{"formula": "NbLi₃O₄", "sg": "No. 139", "xc": "PET-OMAD-S (machine-learned potential)", "mean atomic volume [Å³ per atom]": 8.9, "measured": "NbLi3O4 (C2/m): volume = 9.48 Å³/atom (300 K, diffraction)"}
{"formula": "V2CP2", "sg": "C2/m", "xc": "r2SCAN+D3(BJ)", "mean atomic volume [Å³ per atom]": 11.3}
{"formula": "InSbTe₃", "sg": "No. 8", "xc": "rVV10", "mean atomic volume [Å³ per atom]": 33.3}
{"formula": "ordered SrS₀.₅Se₀.₅", "sg": "No. 123", "case": "ε_biax = -0.75% in the (110) plane", "xc": "optB86b-vdW", "calculated smallest direct gap [eV]": 2.224}
{"formula": "HfIn2Tl", "sg": "I-4m2", "xc": "PET-OMat-S (machine-learned potential)", "VRH shear modulus G [GPa]": 30.96, "VRH Young's modulus [GPa]": 80.79, "elastic stiffness constant C11 [GPa]": 95.87, "elastic stiffness constant C12 [GPa]": 57.99, "elastic stiffness constant C13 [GPa]": 51.27, "elastic stiffness constant C33 [GPa]": 107.5}
{"formula": "C11b PdZr₂", "xc": "r2SCAN+SOC", "ΔH_f [eV per atom]": -0.50}
{"formula": "PtHf₃Se₈", "sg": "No. 164", "case": "ε_biax = +1.6% in the (0001) plane", "xc": "rVV10", "mean atomic volume [Å³ per atom]": 25.5}
{"formula": "WVTi₂", "sg": "No. 225", "xc": "r2SCAN+D3(BJ)", "mean atomic volume [Å³ per atom]": 15.6}
{"formula": "PdV₂SrO₈", "sg": "No. 147", "xc": "GGA-PBEsol", "remark": "without LO-TO splitting", "maximum zone-center phonon frequency (no LO-TO splitting) [1/cm]": 943}
{"formula": "ordered ZnSe₀.₅Te₀.₅", "sg": "No. 156", "case": "P = 2 GPa", "xc": "HSE06", "a [angstrom]": 4.137, "length of lattice vector c [angstrom]": 20.38, "theoretical density [g/cm^3]": 5.564, "average distance from each atom to its closest neighbor [angstrom]": 2.510, "shortest Zn nearest-neighbour distance [angstrom]": 2.443, "maximum distance from Zn to its first-shell neighbors [angstrom]": 2.634}
{"formula": "La₂PTe", "sg": "No. 166", "xc": "r²SCAN", "remark": "without LO-TO splitting", "maximum zone-center phonon frequency (no LO-TO splitting) [1/cm]": 249}
{"formula": "InSiP", "sg": "R3m", "xc": "PET-MAD-S 1.6 (machine-learned potential)", "remark": "without LO-TO splitting", "maximum zone-center phonon frequency (no LO-TO splitting) [1/cm]": 465}
{"formula": "ordered Ru₂Ge₀.₅Si₀.₅", "sg": "No. 123", "xc": "LDA", "ΔH_f [eV per atom]": 0.10}
{"formula": "Si5C4Ge", "sg": "Cm", "xc": "PET-OMAD-S (machine-learned potential)", "VRH shear modulus G [GPa]": 130.0, "VRH Young's modulus [GPa]": 312.1, "Poisson's ratio from the Hill-averaged bulk and shear moduli": 0.200, "empirically estimated Vickers hardness [GPa]": 19.63, "longitudinal wave velocity of the polycrystalline aggregate [km/s]": 9.761, "S-wave velocity of the polycrystalline material [km/s]": 5.977}
{"formula": "Mo₂TaTiGe₂", "sg": "No. 99", "xc": "SevenNet-0 (machine-learned potential)", "mean atomic volume [Å³ per atom]": 16.5}
{"formula": "L10 PdNi", "xc": "r²SCAN", "mean atomic volume [Å³ per atom]": 12.9}
{"formula": "ZrTa₂C₃", "sg": "No. 129", "xc": "r2SCAN+SOC", "ΔH_f [eV per atom]": -0.84}
{"formula": "InRhIrTi", "sg": "No. 119", "case": "+1% (001) biaxial strain, out-of-plane dimension fixed", "xc": "HSE06", "wavenumber of the lowest-lying optical phonon at the Brillouin zone centre (negative if imaginary) [1/cm]": 134.0}
{"formula": "As₂Se₃", "sg": "No. 164", "xc": "PBEsol on HSE06 bands + spin-orbit coupling", "directionally averaged electron mobility at room temperature [cm²/Vs]": 388.4, "300 K electron mobility parallel to the basal plane [cm²/Vs]": 520.4, "μ_n (∥ c, T = 300 K) [cm²/Vs]": 124.6, "isotropically averaged hole mobility (T = 300 K) [cm²/Vs]": 62.46, "hole mobility perpendicular to the c axis at room temperature [cm²/Vs]": 63.82, "c-axis μ_p at room temperature [cm²/Vs]": 59.74, "measured": "As2Se3 (phase not stated): electron mobility = 15 cm²/(V s) (300 K), hole mobility = 45 cm²/(V s) (300 K)"}
{"formula": "15R-ZnS", "sg": "No. 160", "case": "ε_biax = +3% in the (0001) plane", "xc": "HSEsol", "remark": "doubtful: a label or description may not fit the structure that was computed", "calculated electronic band gap [eV]": 3.02, "measured": "unstrained ZnS (phase not stated): band gap = 3.54 eV (298 K)"}
{"formula": "β-Si₃N₄", "sg": "No. 176", "xc": "HSE06", "calculated smallest direct gap [eV]": 6.050, "measured": "Si3N4 (γ, spinel, Fd-3m): band gap = 5.05 eV"}
{"formula": "VO₄", "sg": "No. 15", "xc": "rVV10", "mean atomic volume [Å³ per atom]": 11.7}
{"formula": "ScAuGe", "sg": "F-43m", "case": "-0.8% uniaxial strain along [111]", "xc": "evGW0@r2SCAN", "calculated electronic band gap [eV]": 0.36}
{"formula": "Na₂RbGd₃S₆", "sg": "No. 12", "xc": "SevenNet-0 (machine-learned potential)", "mean atomic volume [Å³ per atom]": 25.6}